Compound  Space group  System  Method  Remark  Result  measured
YAlI6  No. 43  -  r2SCAN+rVV10  -  G-modulus 8 GPa; Young's modulus (Y) 20 GPa  -
GeSi2  No. 20  -  HSE  -  theoretical energy band gap 2.10 eV  -
RbInSe2  No. 122  -  r²SCAN  -  average volume per atom 34.3 A^3/atom  RbInSe2 (C2/c): volume 32.77 Å³/atom (diffraction)
Li2TcO3F3  No. 157  -  r²SCAN  -  density 3.81 g/cc; energy relative to competing phases -1 meV/atom; cohesive energy (E_coh) 4.59 eV atom⁻¹  -
LaAl2N3  No. 36  -  a fit to the RPA's screening (on r2SCAN's bands)  -  inverse screening length 1.37 Å⁻¹  -
CuHg2PCl2  No. 122  -  HSE  -  net magnetization 0.00 μB per atom  -
K4IrAgSn9  No. 42  -  r2SCAN+rVV10  -  mean sound velocity (Debye average) 1.11 km s⁻¹; highest acoustic velocity v_max over all propagation directions 2.85 km s⁻¹; lowest elastic wave velocity along any direction 0.70 km s⁻¹; polycrystalline acoustic impedance 10.4 MRayl; Cahill minimum thermal conductivity κ_min at room temperature 0.22 W/(m K)  -
MgMnO3  R-3  -  r2SCAN+U  -  compression modulus 182 GPa  -
Li3PSe4  No. 31  -  r²SCAN  -  average volume per atom 23.2 A^3/atom  -
Sc5Zr4C6N2HF  No. 160  -  a learned potential, on a structure that the potential relaxed and DFT didn't  -  MLIP-relaxed volume (no DFT relaxation) 12.11 A^3/atom; energy of formation ΔEf from a machine-learned interatomic potential at the geometry optimized with that potential rather than DFT -1.337 eV atom⁻¹; MLIP energy above competing phases (MLIP-relaxed structure, no DFT relaxation) 54 meV/atom  -
Co9Ge  Cmmm  -  r²SCAN  -  compression modulus 190 GPa  -
Ga2Al7As9  No. 156  S incorporated on the As sublattice (S_As)  a hydrogen-like model (on r2SCAN+rVV10's band mass)  a hydrogen-like estimate  min(ET − EV, EC − ET) for the deepest defect level in HSE06 0.04 eV; S donor level below the conduction band minimum (HSE06) 0.04 eV  -